DFT results

Formula & Space group & Case & experiment & Method & Remark & Result \\
\hline
pyrite-type GeN$_2$ & Pa$\bar{3}$ & (001) surface plane, 4.7 Å slab & - & DFT-HSE06 & - & calculated energy band gap 2.35 eV \\
SrCaPd2Ga4Si2 & C2 & - & - & HISS & - & density of states within about 0.4 eV of the Fermi energy 0.235 states/eV per atom; E$_{mix}$ (ref. CaPdGa$_2$Si and SrPdGa$_2$Si, both Imm2) 3.036 meV per atom \\
FeSi-type PtAl & - & Ru$_\text{Pt}$, 1 out of 16 & - & DFT-r2SCAN & - & lattice parameter along the a axis 4.875 angstrom; average distance from the dopant site to its 7 nearest neighbors 2.579 angstrom; per-atom volume change ΔV/V$_0$ -0.212 % \\
monoclinic ZnV$_2$O$_6$ & C2 & Mg$_\text{Zn}$, 1 out of 4 & undoped ZnV2O6 (C2/m): band gap 2.09 eV (powder, diffuse reflectance) & DD-r2SCANH & doubtful: this method may have relaxed the cell to another structure than the given one & calculated largest energy gap near the Fermi level 4.888 eV; calculated energy separation between the highest filled and lowest empty states 4.888 eV \\